First-principles data

r²SCAN+rVV10 run on Mo3C (Immm) finished: volume = 13.2 Å³ per atom
r2SCAN meta-GGA run on LaPdZnGe2 (I-4m2) (remark: without LO-TO splitting) finished: highest zone-center phonon frequency = 229 cm⁻¹
DFT-LDA run on vacancy-ordered double perovskite cesium hexachlorogermanate (Fm-3m, cubic) finished: volume = 26.7 Å³ per atom [measured: volume = 29.56 Å³/atom (diffraction)]
DFT (PBEsol) run on Ag₂CdPt (P4mm, tetragonal) finished: bulk modulus = 135 GPa
DD-r²SCANH run on SnPtS (Pca2₁, orthorhombic) finished: calculated band gap = 0.99 eV
DFT (PBEsol) run on Ca₂BaS₃ (Immm, orthorhombic) (remark: without LO-TO splitting) finished: highest zone-center phonon frequency = 252 cm⁻¹
HSEsol run on Pd₂Nb₃ (I4/mmm, tetragonal) finished: volume = 16.0 Å³ per atom
PBEsol+SOC run on InCu₂Rh₃ (P4/mmm, tetragonal) finished: net magnetic moment = 0.20 μB per atom
BLYP run on InTa3B8 (P6/mmm) finished: density of states within about 0.4 eV of the Fermi level = 0.285 states/eV per atom
OFR2 run on Ru₄V₃Ti (P4/mmm, tetragonal) finished: density of states within about 0.2 eV of the Fermi level = 1.299 states/eV per atom
DFT (PBEsol) run on Na₂SrSiTe₄ (I222, orthorhombic), at the lattice parameters of SrAg₂SiTe₄ finished: lowest optical phonon at the zone centre (negative if imaginary) = -36.94 cm⁻¹
rev-vdW-DF2 run on AgAlS₂ (silver aluminum sulfide) (R-3m, rhombohedral), +2% (0001) biaxial strain, out-of-plane dimension fixed finished: energy relative to the unstrained cell = 6.607 meV/atom, mean in-plane stress, positive in tension = 2.694 GPa
MS-PBEl run on AlAuSe₂ (R-3m, rhombohedral) finished: calculated band gap = 1.45 eV
r2SCAN meta-GGA run on AgSO₄ (silver(II) sulfate) (P-1, triclinic), -1.5% biaxial strain parallel to (010) finished: volume = 13.5 Å³ per atom
optB88-vdW run on BeZnTe2 (Pmc21) (remark: doubtful) finished: mean electron effective mass = 0.33 electron masses
HSE06 hybrid DFT run on PtZrO₄ (I4₁md, tetragonal), at the lattice parameters of TiPtO₄ finished: calculated smallest direct gap = 3.184 eV
DFT (PBEsol) run on GaAu₂TiLa (I-4m2, tetragonal) finished: bulk modulus = 108 GPa
r2SCAN meta-GGA run on smithsonite (zinc carbonate) finished: volume = 9.3 Å³ per atom [measured: volume = 9.39 Å³/atom (diffraction)]
r2SCAN meta-GGA run on SrPdH6 (R-3m), -2.25% uniaxial strain along [0001] finished: energy relative to the unstrained cell = 0.928 meV/atom, uniaxial stress, positive in tension = -1.271 GPa
vdW-DF-cx run on Zr₄CN₃ (R-3m, rhombohedral), strained +4.5% in shear between [0001] and [1-100] finished: density of states within about 0.2 eV of the Fermi level = 0.300 states/eV per atom
r2SCAN meta-GGA run on Pt₄HfSe₉Te (P3m1, trigonal) (remark: doubtful: it includes the strain energy of another functional's geometry) finished: formation energy = -0.60 eV per atom
WC run on NbAu4 (I4/m), -2.4% uniaxial strain along [001], other dimensions held finished: calculated band gap = 0.00 eV
r2SCAN meta-GGA run on InTl₂Co₄Mn (Pmmm, orthorhombic) (remark: doubtful) finished: shear modulus (Hill average) = 38.55 GPa, Young's modulus (Hill average) = 103.0 GPa, Poisson's ratio (Hill average) = 0.336, longitudinal speed of sound in a polycrystal = 3.760 km/s, transverse speed of sound in a polycrystal = 1.869 km/s, elastic Debye temperature = 251.4 K
r2SCAN meta-GGA run on Hf₃SiO₈ (I-42m, tetragonal) finished: mean electronic relative permittivity = 4.353, long-wavelength refractive index (mean over directions) = 2.086, birefringence (extraordinary less ordinary index) = -0.061
DFT (PBEsol) run on Rh₂BaO₆ (P-31m, trigonal) finished: bulk modulus = 93 GPa
HSEsol+SOC run on Bi₂GaInS₂ (Cm, monoclinic), strained +2.25% in shear between [001] and [010] finished: calculated smallest direct gap = 0.426 eV
LAK run on SrPt2ZnAl (I-4m2) finished: density of states within about 0.2 eV of the Fermi level = 0.386 states/eV per atom
MACE-MPA-0 (machine-learned potential) run on BaAgZn2 (Fm-3m) finished: formation energy = -0.03 eV per atom
r2SCAN meta-GGA run on antiperovskite ZnFe₃C finished: density of states within about 0.4 eV of the Fermi level = 0.786 states/eV per atom, spin polarisation near the Fermi level = -59.18 %, largest spin moment on one atom = 2.397 μB
r2SCAN meta-GGA run on NbInTlLiTe₄ (I222, orthorhombic) finished: lowest optical phonon at the zone centre (negative if imaginary) = -31.52 cm⁻¹, mean electronic relative permittivity = 10.75, long-wavelength refractive index (mean over directions) = 3.279
DFT (PBEsol) run on Ni₂PdHfGe₂ (P4mm, tetragonal), +2% biaxial strain parallel to (001) finished: resistivity at 300 K = 60.8 μΩ cm
r2SCAN meta-GGA run on Ta₃HfP₄ (Pm-3m, cubic) finished: formation energy = -0.68 eV per atom